## ordered In0.5Ga0.5P [R3m, #160]
HSE06 results
calculated electronic band gap: 1.59 eV
expt.: In0.5Ga0.5P (phase not stated): band gap = 1.8 eV

## AgMgRbTe2 [I-4m2, #119]
PET-OMat-S (machine-learned potential) results
cell volume per atom: 33.0 Å³ per atom

## SrCaPtZn [F-43m]
LAK results
cell volume per atom: 25.5 Å³ per atom

## AlInSc3N5 [Imm2, #44]
LDA results
remark: doubtful
CBM effective mass: 0.39 m0

## SnAlSc [I4/mmm, #139]
rVV10 results
remark: doubtful: it includes the strain energy of another functional's geometry
ΔHf: -0.40 eV atom⁻¹

## Y2SrO4 [Cmcm, #63]
TASK results
remark: doubtful
directional harmonic mean hole mass ⟨1/mh*⟩⁻¹: 1.656 m0

## IrIn2 [I4/mcm]
HSE06 results
cell volume per atom: 20.2 Å³ per atom

## Zr2SiGeO8 [I-4m2, #119], +2% biaxial strain in the (110) plane, other dimensions held
GW (G0W0@HSE06) results
calculated electronic band gap: 6.96 eV

## ordered Hf0.5Ti0.5O2 [I41md, #109]
r2SCAN results
cell volume per atom: 11.5 Å³ per atom

## RbAuSeTe2 [C2/c]
PBEsol results
ΔHf: -0.38 eV atom⁻¹

## AuPO4 [I-4, #82]
optB88-vdW results
remark: doubtful
directional harmonic mean hole mass ⟨1/mh*⟩⁻¹: 2.813 m0

## Ni2In-type Mg2Sn [P63/mmc]
r2SCAN results
cell volume per atom: 23.6 Å³ per atom
expt.: Mg2Sn (Fm-3m): volume = 25.80 Å³/atom (diffraction)

## TaTi2N3 [Immm, #71]
r2SCAN results
D(E) averaged from about 0.2 eV below to about 0.2 eV above EF: 0.411 states/eV per atom
orientationally averaged unscreened plasma frequency: 8.668 eV
bulk resistivity × MFP, directional mean: 5.432 10⁻¹⁶ Ω m²

## Zn3MgSe3Te [Amm2, #38], +3% biaxial strain in the (001) plane, other dimensions held
r2SCAN results
average nearest-neighbor distance: 2.533 angstrom
shortest Mg–X distance (X in the first shell): 2.619 angstrom
maximum distance from Mg to its first-shell neighbors: 2.658 angstrom

## Zn4BeSe4Te [Cm, #8]
r2SCAN results
lowest optical-branch frequency at the BZ center (negative for an imaginary mode): 53.86 1/cm
one-third of the trace of the high-frequency dielectric tensor: 6.587
static refractive index n(0) averaged over directions: 2.567

## AuYSrSTe2 [Cmcm, #63]
r2SCAN results
ΔHf: -1.51 eV atom⁻¹

## GaAlZnSe3Te [P1, #1]
r2SCAN+D4 results
remark: doubtful: it includes the strain energy of another functional's geometry
ΔHf: -0.77 eV atom⁻¹

## CdMg2O3 [C2/c, #15]
PBEsol results
remark: without LO-TO splitting
highest phonon wavenumber at q = 0 (without LO–TO splitting): 545 1/cm

## ZnCN2 [R-3m]
PET-OMat-S (machine-learned potential) results
remark: without LO-TO splitting
highest phonon wavenumber at q = 0 (without LO–TO splitting): 2055 1/cm

## Al2AuAg3La2Mg2 [C2, #5]
PBEsol results
cell volume per atom: 21.9 Å³ per atom

## CdCo3N [Pm-3m, #221]
r2SCAN results
cell volume per atom: 11.2 Å³ per atom
expt.: volume = 11.34 Å³/atom (diffraction)

## Mg4Ca2Eu5Ba [I4/mmm, #139]
PBEsol results
ΔHf: -0.04 eV atom⁻¹

## Pb2K2S3 [C2/m, #12]
HSE06 results
cell volume per atom: 33.4 Å³ per atom

## PdNiTi4 [P4/mmm, #123]
HSE06 results
C33: 172.7 GPa
C44: 82.85 GPa
Hill-averaged Poisson ratio: 0.328
polycrystalline P-wave velocity: 6.023 km s⁻¹
isotropic aggregate VS: 3.048 km s⁻¹
Debye temperature (elastic): 411.3 K

## RhMo4 [R-3m, #166]
r2SCAN+SOC results
cell volume per atom: 15.4 Å³ per atom

## cinnabar-type HgTe, +1% biaxial strain in the (11-20) plane
optB88-vdW results
cell volume per atom: 32.6 Å³ per atom
expt.: unstrained HgTe (F-43m): volume = 33.70 Å³/atom (diffraction)

## Al4N3P [Cm, #8], +0.75% shear strain between [010] and [100]
DD-RSH-CAM results
calculated electronic band gap: 1.49 eV

## WHfK2O6 [Fm-3m, #225]
LDA results
remark: doubtful
directional harmonic mean hole mass ⟨1/mh*⟩⁻¹: 1.486 m0

## MgHg2Zn5Te8 [P3m1]
PBEsol results
ΔHf: -0.37 eV atom⁻¹

## Al3AgNi2 [P4/mmm, #123]
LDA results
D(E) averaged from about 0.2 eV below to about 0.2 eV above EF: 0.307 states/eV per atom

## RbCs2AsF6 [Fm-3m, #225]
HSE06 results
cell volume per atom: 21.5 Å³ per atom

## Ga3In2BP6 [Pmm2, #25]
r2SCAN results
mass per unit volume: 4.316 g/cm³
average nearest-neighbor distance: 2.340 angstrom
lattice parameter a: 3.819 angstrom
cell length b: 3.820 angstrom
unit-cell edge length c: 16.76 angstrom
⟨dNN⟩ (P site, 4-fold coordination): 2.371 angstrom